formula; symmetry; system; experiment; theory; remark; result
AgAl5; No. 156; neutral Al_i defect, 48-atom cell, Al-rich growth conditions; -; PBEsol; doubtful: the cell, or its vacuum, may be too small for this result; formation energy E_f 2.17 eV
CoIrCu4In6; No. 12; -; -; r2SCAN+rVV10; -; computed Eg 0.00 eV
Nb2NiGe2; No. 12; -; -; PBEsol; -; average volume per atom 14.9 Å3/atom
MgTiIrPt; No. 119; (100)-oriented surface, 4.1 Å thick; -; HSE06; doubtful: it includes the strain energy of another functional's geometry; γ_surf 1.88 J m⁻²
AgCu4Al3; Pmma; neutral B interstitial, 32-atom cell, from the pure elements; -; r2SCAN+SOC; doubtful: it includes the strain energy of another functional's geometry; formation energy E_f 2.65 eV
MgPt2; No. 141; neutral Pt_Mg defect, simulation box of 24 atoms; -; r2SCAN; -; density of states N(E) averaged over approximately EF ± 0.4 eV 0.516 states/eV per atom
Zr5Te6; No. 164; I_Te defect (site 1 of 3), 1 in every 18 substituted; -; HSE06; -; substitution energy 0.85 eV
wurtzite CdTe; No. 186; Zn_Cd defect, 1 in every 18 substituted; CdTe (P63mc): band gap = 1.47 eV (film, UV-Vis absorption); PBEsol; -; "computed maximum bandgap in the neighbourhood of the Fermi energy 0.705 eV; computed energy gap between occupied and unoccupied states 0.705 eV"
Pb4Se3Te; No. 123; (110)-oriented surface, 6.2 Å thick; -; r2SCAN; -; IP 4.52 eV
KP2BiS6; No. 4; -; band gap = 2.3 eV (powder, 295 K, UV-vis diffuse reflectance); HSE06; -; "computed maximum bandgap in the neighbourhood of the Fermi energy 3.164 eV; computed energy gap between occupied and unoccupied states 3.164 eV"
Nb6IrNi; No. 200; Ag_Ir defect, 1 in every 4 substituted; -; r2SCAN; -; substitution energy 3.00 eV
Ba4Pt4In2SnPbGe8; I4mm; -; -; MACE-MPA-0 (machine-learned potential); -; formation energy per atom -0.58 eV/atom
KNO2; P21/c; -; -; HSE12s; -; computed smallest valence-to-conduction band gap at the same k-point 5.100 eV
SrPdIn4; No. 63; -; -; HSE12s; -; computed Eg 0.00 eV
SrCaRu2Pb4O12; No. 2; -; -; r2SCAN; -; mean Ca–neighbor distance (6 nearest neighbors) 2.382 Å
Ge4Si11C; No. 8; neutral V_Si defect (site 2 of 11), 32-atom simulation cell, with respect to the elemental phases; -; r2SCAN; doubtful: it includes the strain energy of another functional's geometry; formation energy E_f 2.90 eV
ScZnGaO4; Imma; Cd substituting for Ga, 1 in 4; -; LDA; doubtful; "total magnetic moment per cell 0.440 Bohr magnetons; maximum atom-resolved spin moment 0.060 Bohr magnetons"
ScAg2Zn; No. 63; (110)-oriented surface, 10.2 Å thick; -; r2SCAN; -; "mean NN distance 2.748 Å; separation of the film's two opposite outermost atomic planes 8.010 Å; shortest nearest-neighbor distance 2.677 Å"
ZrPd9Au2; No. 123; Ag_Au defect, 1 in every 4 substituted; -; r2SCAN; -; density of states N(E) averaged over approximately EF ± 0.4 eV 0.786 states/eV per atom
Sr2CaWN4; No. 31; neutral Ca_W defect, simulation box of 32 atoms; -; HSE06; doubtful: two programs disagree under PBEsol; maximum atom-resolved spin moment 0.837 Bohr magnetons
Ga4AlSb5; No. 8; neutral V_Ga defect (site 3 of 4), simulation box of 30 atoms; -; LDA; -; "total magnetic moment per cell 0.948 Bohr magnetons; maximum atom-resolved spin moment 0.081 Bohr magnetons"
Al2B2P3As; No. 156; (11-20)-oriented surface, 7.0 Å thick; -; PBEsol; -; computed Eg 1.08 eV
Sc3In3Ga2N8; No. 10; neutral V_In defect (site 2 of 2), simulation box of 32 atoms; -; LDA; doubtful: the moment doesn't fit the electron count, so bands are partly filled on this k-mesh; "total magnetic moment per cell 0.652 Bohr magnetons; maximum atom-resolved spin moment 0.069 Bohr magnetons"
PdAu14In; No. 38; neutral Pd_Au defect (site 3 of 7), simulation box of 32 atoms; -; HSE12s; -; density of states N(E) averaged over approximately EF ± 0.4 eV 0.221 states/eV per atom
KInO2; No. 194; (11-20)-oriented surface, 8.3 Å thick; -; HSE06; -; "mean NN distance 2.225 Å; separation of the film's two opposite outermost atomic planes 7.814 Å; shortest nearest-neighbor distance 2.013 Å"
Pd2PtAl; No. 123; -; -; MACE-MPA-0 (machine-learned potential); -; bulk modulus 169 GPa
Ta2NbO6; P42/mnm; (001) surface, 13.0 Å film; -; LDA; -; vacuum work function 3.63 eV
Mg2CdZnO4; No. 123; neutral V_Zn defect, simulation box of 32 atoms; -; B1WC; doubtful: the moment doesn't fit the electron count, so bands are partly filled on this k-mesh; "computed maximum bandgap in the neighbourhood of the Fermi energy 1.743 eV; computed energy gap between occupied and unoccupied states 0.000 eV; total magnetic moment per cell 1 Bohr magnetons; maximum atom-resolved spin moment 0.177 Bohr magnetons"
Zr2TiSe6; No. 162; -; -; LDA; -; density of states N(E) averaged over approximately EF ± 0.2 eV 0.144 states/eV per atom
GaSiO3; P-31m; -; -; LAK; -; CBM effective mass 0.40 m_0
Ir2NiCu2Al5; No. 38; (010)-oriented surface, 6.3 Å thick; -; r2SCAN+rVV10; -; density of states N(E) averaged over approximately EF ± 0.2 eV 0.289 states/eV per atom
AgCu3Al6; No. 156; -; -; optB88-vdW; -; density of states N(E) averaged over approximately EF ± 0.4 eV 0.281 states/eV per atom